Simulation summary

The (11-20) surface of AgCuCl2 (P3m1) (5.9 Å film) was studied in HSEsol, where its calculated E_g^dir equals 3.103 eV.

Within r²SCAN, the (010) surface of LaSbO4 (Pbcn) (6.5 Å film) is found to have a calculated E_g^dir of 3.480 eV.

LiSbTe2 (P-3m1) was studied in HSE06@PBE, where its calculated E_g^dir equals 1.123 eV.

Within PBEsol, the Ga3PAsSb (11-20) surface (P3m1) (8.2 Å film) is found to have a calculated E_g^dir of 1.196 eV.

An atomically thin sheet of AlCl3 (C2/m) (2 layers) was studied in LDA (VWN), where its calculated E_g^dir equals 5.233 eV.

Measurements on bulk GaS (P63/mmc) find a smallest direct gap of 2.92 eV (modulated reflectance at room temperature). Within LDA, a sheet of beta-GaS (P63/mmc) (4 layers) is found to have a calculated E_g^dir of 1.877 eV.

Experimentally, bulk Bi2Se3 (tetradymite, R-3m) has a band gap of 0.27 eV (298 K). the orthorhombic Bi2Se3 (001) surface (Pnma) (17.1 Å film) was studied in HSE06@PBE, where its calculated E_g^dir equals 1.674 eV.

An atomically thin sheet of WO2 (P63/mmc) (2 layers) was studied in PBE0@PBE, where its calculated E_g^dir equals 3.107 eV.

Experimentally, bulk MgF2 (P42/mnm) has a band gap of 12.4 eV (reflectance). Within GLLB-SC, the (001) surface of MgF2 (Pa-3) (9.9 Å film) is found to have a calculated E_g^dir of 11.56 eV.

A (100)-cut slab of ZnO (about 11 Å thick) was studied in r²SCAN, where its calculated E_g^dir equals 1.391 eV.

Within PBE, the 2H-LiNbS2 (10-10) surface (14.4 Å film) (remark: doubtful: the gap is so narrow that the bands may be crossed or inverted) is found to have a calculated E_g^dir of 0.027 eV.

Measurements on WSSe (alloy, P63/mmc) find an optical gap of 1.77 eV (1 layer, micro-photoluminescence peak). An atomically thin sheet of 2H-WSSe (1 layer) was studied in LDA, where its calculated E_g^dir equals 1.805 eV.

Within r2SCAN+D3(BJ), the AlNbO4 (010) surface (Pbcn) (5.6 Å film) is found to have a calculated E_g^dir of 4.445 eV.

Within HSE06@PBE, the GaBO2S (010) surface (Ima2) (9.0 Å film) is found to have a calculated E_g^dir of 2.311 eV.

the B2NP (11-20) surface (P3m1) (10.1 Å film) was studied in HSE06, where its calculated E_g^dir equals 1.571 eV.

Within optB86b-vdW, the (11-20) surface of CdHgTe2 (P3m1) (6.9 Å film) is found to have a calculated E_g^dir of 1.371 eV.

Within HSE06, GeSb2Se4 (R3m) (remark: doubtful) is found to have a calculated E_g^dir of 0.495 eV.

Experiment gives bulk CdGeAs2 (I-42d) a band gap of 0.57 eV. Within HSEsol, the chalcopyrite CdGeAs2 (110) surface (16.8 Å film) is found to have a calculated E_g^dir of 1.121 eV.

Experiment gives bulk AlSb (F-43m) a smallest direct gap of 2.27 eV (300 K). the zinc blende AlSb (110) surface (15.2 Å film) was studied in LDA, where its calculated E_g^dir equals 1.170 eV.

SnSSe (P3m1) was studied in revTPSS, where its calculated E_g^dir equals 0.980 eV.

Within HSE06, an atomically thin sheet of CdI2-type HfS2 (2 layers) is found to have a calculated E_g^dir of 2.915 eV.

The (010) surface of GeSiO4 (Cmmm) (6.1 Å film) was studied in HSE06@PBE, where its calculated E_g^dir equals 4.402 eV.

Within PBE0@PBE, Al3PN2 (Cmc21) is found to have a calculated E_g^dir of 4.219 eV.

An atomically thin sheet of SbVC2 (R3m) (2 layers) was studied in HSE06 (remark: doubtful: the step to a band edge, which was taken from another method's bands, may not hold here), where its calculated E_g^dir equals 1.585 eV.